Na2TeO3 (P21/c): theory against experiment

Formation energy
- calculated, HSE06 hybrid DFT: -1.486 eV/atom
- calculated, rev-vdW-DF2: -1.602 eV/atom
- calculated, r2SCAN meta-GGA: -1.626 eV/atom
- calculated, r2SCAN+rVV10: -1.667 eV/atom
- measured: -1003 kJ/mol, or -1.733 eV/atom (formation enthalpy)

Volume
- calculated, r2SCAN meta-GGA: 14.39 Å³/atom
- calculated, HSE06 hybrid DFT: 14.67 Å³/atom
- calculated, rev-vdW-DF2: 14.45 Å³/atom
- calculated, r2SCAN+rVV10: 14.04 Å³/atom
- measured: 14.67 Å³/atom (diffraction)